First-principles data

ordered In<sub>0.75</sub>Al<sub>0.25</sub>N (I-42m, #121) by r2SCAN+rVV10 -> atomic volume 14.0 Å3/atom
CoNi<sub>3</sub>GaGe<sub>3</sub> (R3, #146) by r2SCAN -> atomic volume 12.3 Å3/atom
NiZnAs (F-43m, #216) by r2SCAN -> atomic volume 14.8 Å3/atom
Pd<sub>5</sub>Cu<sub>12</sub>As<sub>6</sub> (P31m, #157) by r2SCAN -> atomic volume 14.2 Å3/atom
CaSc2Se4 (R-3m) by r2SCAN+rVV10 -> atomic volume 24.6 Å3/atom
AcS (Fm-3m) by r2SCAN+rVV10 -> atomic volume 28.0 Å3/atom
Ti<sub>3</sub>Pt<sub>7</sub>Cu<sub>4</sub> (Cmmm, #65) by r2SCAN -> atomic volume 14.1 Å3/atom
Li<sub>3</sub>CaMgPN<sub>4</sub> (P2<sub>1</sub>/m, #11) by HSEsol -> atomic volume 9.8 Å3/atom
Ni<sub>14</sub>IrZn<sub>5</sub>N<sub>4</sub> (P4/m, #83) by r2SCAN -> atomic volume 10.6 Å3/atom
Sc<sub>3</sub>O<sub>4</sub>F (C2/m, #12) by r2SCAN -> atomic volume 13.4 Å3/atom
Ba<sub>6</sub>Cd<sub>2</sub>As<sub>2</sub>S<sub>5</sub> (R-3m, #166) by r2SCAN -> atomic volume 31.3 Å3/atom
KBa<sub>5</sub>BiZn<sub>3</sub>Ge<sub>5</sub>O<sub>21</sub> (P2<sub>1</sub>, #4) by r2SCAN -> atomic volume 16.6 Å3/atom
Hf3Os2Au2 (I4/mmm) by r2SCAN -> atomic volume 17.6 Å3/atom
TlTi<sub>2</sub>CO<sub>2</sub> (P6<sub>3</sub>/mmc, #194) by r2SCAN -> atomic volume 12.8 Å3/atom
CePd3S4 (Pm-3n) by r2SCAN -> atomic volume 19.0 Å3/atom
Rh<sub>4</sub>Sb<sub>3</sub>Te<sub>5</sub> (R3, #146) by r2SCAN -> atomic volume 22.5 Å3/atom
RhIrB2 (P-6m2) by r2SCAN -> atomic volume 10.3 Å3/atom
ScIr2O6 (P-31m) by r2SCAN -> atomic volume 11.3 Å3/atom
KZr<sub>2</sub>Ir<sub>3</sub>Pd<sub>2</sub>Al<sub>2</sub>SbAs (P3m1, #156) by r2SCAN -> atomic volume 19.2 Å3/atom
CsRbBa3RhTa3O13 (Cmcm) by r2SCAN+rVV10 -> atomic volume 14.6 Å3/atom
TiNbAu (P4/nmm, #129) by rev-vdW-DF2 -> atomic volume 17.1 Å3/atom
V<sub>3</sub>Tc<sub>2</sub> (I4/mmm, #139) by r2SCAN -> atomic volume 13.5 Å3/atom
BaLu<sub>2</sub>Te<sub>4</sub> (R-3m, #166) by r2SCAN+rVV10 -> atomic volume 35.3 Å3/atom; vs experimental value: BaLu2Te4 (Pnma): volume 33.78 Å³/atom (293 K, diffraction)
PtThTe (P4/nmm, #129) by r2SCAN+rVV10 -> atomic volume 26.1 Å3/atom